Formula; Space group; Functional; Average volume per atom [Å^3/atom]; experiment
sulvanite Cu3VS4; P-43m; HSE06; 20.3; volume 19.59 Å³/atom (diffraction)
spinel ZnSc2S4; -; r2SCAN+D3; 20.3; -
phenakite-type lithium molybdate; -; r2SCAN; 13.4; volume 13.49 Å³/atom (150 K, diffraction)
rock-salt barium sulfide; -; r2SCAN; 33.2; volume 32.58 Å³/atom (diffraction)
delafossite palladium cobaltate; -; r2SCANh; 10.1; -
spinel mercury chromium selenide; -; optB86b-vdW; 22.6; -
KBiSe2; R-3m; r2SCAN; 30.5; volume 30.22 Å³/atom (298 K, diffraction)
monoclinic zirconia; P21/c, #14; vdW-DF2; 12.6; volume 11.72 Å³/atom (diffraction)